Calculated properties

PBEsol predicts that Ni₂MgEr₂ (No. 65) has a D_calc of 8.08 g/cc and a DOS at E_F of 0.74 per eV per atom.
r²SCAN predicts that Sn₂Ni₂₁P₆ (No. 225) has a formation energy per atom of -0.40 eV/atom.
r²SCAN+rVV10 gives MnCl₂ (No. 164) a magnetic moment of 0.00 μB/atom.
r²SCAN+rVV10 gives the Pt₂PdCs₂O₄(001) surface (No. 12) an E_vac − E_VBM of 1.86 eV.
r²SCAN+rVV10 gives Al₄TlAs₃S₂ (No. 109) a formation energy per atom of -0.70 eV/atom.
r²SCAN, with faces that a learned potential relaxed and DFT didn't predicts that Sr2H3I (P-3m1) (face: (0 0 1)) has an energy of formation of a 5 nm nanocrystal based on surface slabs optimised with an ML potential instead of DFT of -0.937 eV/atom.
Quantum ESPRESSO (ultrasoft) predicts that osmium with successive overlayers of Co₂, Re₁ and Ag₁ (strain −0.5%) has a work function of 4.86 eV and a cap work of separation of 6.22 J m⁻².
r²SCAN+rVV10 gives Hf₂N₂Po (No. 194) a bulk modulus (K) of 141 GPa, a shear modulus μ of 63 GPa and a modulus of elasticity of 164 GPa.
Our DFT code (PBE) predicts that the Pt overlayer on Ni/Ru(0001) held at 200 °C has a lowest swap energy with the first subsurface layer of 0.33 eV, a ν(M–CO) of atop CO of 472 cm-1, a C–O stretching mode of atop-bound CO of 2068 cm-1, a desorption temp. of 375 K and a fractional surface coverage (θ) of CO of 0.25 ML.
PBE predicts that the AuCu3-type Ga₃Lu(111) surface has a vacuum work function of 4.09 eV.
G0W0@r²SCAN gives AlRbO₂ (No. 227) a smallest direct energy gap from single-shot GW with r²SCAN orbitals and eigenvalues of 6.58 eV and a lowest direct bandgap relative to the fundamental bandgap (one-shot GW from r2SCAN) of 0.00 eV.
r²SCAN gives SnRb₂TeO₆ (No. 146) an average volume per atom of 16.7 Å³/atom.
r²SCAN gives Zn₃H₄Te₃ (No. 167) a D_calc of 4.46 g/cc and an E_coh per atom of 2.29 eV/atom.
r²SCAN gives the (100) surface of rock-salt BaO (Fm-3m) an E_vac − E_VBM of 3.20 eV. Experimentally, BaO (Fm-3m) has an ionisation energy of 5 eV (photoemission threshold).
r²SCAN predicts that LaCo2As2 (I4/mmm) has a magnetic moment of 0.40 μB/atom. Experiment gives it a saturation moment per atom of 0.2 μB (single crystal, 2 K, magnetization against field).
r²SCAN+rVV10 predicts that the β-CuI(0001) surface (No. 164) has a semi-local DFT ionization potential (IP) of 4.81 eV and a depth of the conduction band minimum below the vacuum level in semilocal DFT of 2.70 eV. In experiments on CuI (F-43m), the ionisation energy is 5.2 eV and the electron affinity is 2.1 eV.